DFT results

1. zinc blende ZnPo: PBEsol+SOC average volume per atom 31.6 Å^3/atom [observed: volume = 31.39 Å³/atom (diffraction)]
2. CaYPd4Si2P2 [P4mm], uniaxially strained by +2% along [110]: SG4 optical reflectance for 589 nm light 47.06 %, refractive index at 589 nm 2.672, Im(ñ) at 589 nm 2.589, refractive index at 193 nm 1.886, Im(ñ) at 193 nm 1.771
3. Hf2MoAs6 [C222]: r2SCAN meta-GGA enthalpy of formation -0.33 eV per atom
4. ordered Cd0.25Hg0.75Te [Amm2]: SCAN0 calculated energy band gap 0.63 eV
5. PdPt5B2 [Immm]: r2SCAN meta-GGA bulk modulus 240 GPa
6. TaNbO5 [P4/nmm]: HSE06 hybrid DFT average volume per atom 14.1 Å^3/atom
7. Ag2InSbSe4 [Aem2]: GGA-PBEsol enthalpy of formation -0.19 eV per atom
8. NbZrTi2O8 [P422]: SevenNet-l3i5 (machine-learned potential) lowest q = 0 optical phonon frequency ν_opt (minus sign if imaginary) -68.44 1/cm
9. α-CF4 [C2/c], at 1.5 GPa: DFT-LDA (remark: doubtful) orientationally averaged effective hole mass (harmonic average) 5.162 mₑ
10. Co3Ni3Cu2 [Pmn2_1]: MACE-MPA-0 (machine-learned potential) average volume per atom 11.1 Å^3/atom
11. GeSe2 [I-42d], at 6 GPa: r2SCAN meta-GGA m_e* 0.38 mₑ
12. CrRh3 [Pm-3m], -2% biaxial strain in the (001) plane: r2SCAN meta-GGA magnetization M 0.43 Bohr magnetons per atom
13. Cs2ScRuO6 [Fm-3m]: r2SCAN meta-GGA average DOS within approximately ±0.2 eV of the Fermi level 0.490 states/eV per atom, Voigt–Reuss–Hill shear modulus 60.68 GPa, Hill Young's modulus E_H 157.7 GPa, second-order elastic constant C11 181.1 GPa, second-order elastic constant C12 105.9 GPa, second-order elastic constant C44 83.65 GPa
14. antifluorite K2ReCl6, uniaxially strained by -1.5% along [001]: r2SCAN meta-GGA (remark: not the ground state) magnetization M 0.33 Bohr magnetons per atom
15. V5MnFe4 [P4/mmm], biaxially strained by +3% in the (001) plane: MGGAC (remark: doubtful) magnetization M 0.34 Bohr magnetons per atom
16. MgMnTeO6 [P312]: GGA-PBEsol (remark: not the ground state) lowest q = 0 optical phonon frequency ν_opt (minus sign if imaginary) 170.4 1/cm
17. TiVB6 [Cm]: r2SCAN meta-GGA average volume per atom 8.1 Å^3/atom
18. Cs2Ag2HfSe4 [C222]: GGA-PBEsol average volume per atom 30.4 Å^3/atom
19. Mn6NiBi2 [P-62m]: BEEF-vdW (remark: not the ground state) magnetization M 2.53 Bohr magnetons per atom
20. LaLuCl2Br4 [C2]: r²SCAN+D3(BJ) (remark: doubtful) orientationally averaged effective hole mass (harmonic average) 1.761 mₑ
21. HfTiSi4 [F222], +2.4% biaxial strain in the (001) plane: r2SCAN meta-GGA largest Si–ligand distance in the first coordination shell 3.328 angstrom, strain along the (001) plane normal -0.812 %
22. SrMnSb2 [P4/nmm], biaxially strained by +1.5% in the (001) plane: PET-OMat-S (machine-learned potential) ΔE vs. the undeformed cell 2.550 meV/atom, mean in-plane stress (negative in compression) 0.969 GPa
23. Cu2ZnSi2 [C2/m], biaxially strained by -2% in the (001) plane: r2SCAN meta-GGA length of lattice vector a 5.043 angstrom, lattice parameter b 6.268 angstrom, cell parameter along the c axis 4.709 angstrom, density 5.739 g/cc, average nearest-neighbour interatomic distance 2.385 angstrom, shortest bond length from Cu to its first coordination sphere 2.355 angstrom
24. VMoP2 [P-6m2]: r2SCAN meta-GGA density 6.254 g/cc, average nearest-neighbour interatomic distance 2.407 angstrom, length of lattice vector a 3.186 angstrom, cell parameter along the c axis 25.23 angstrom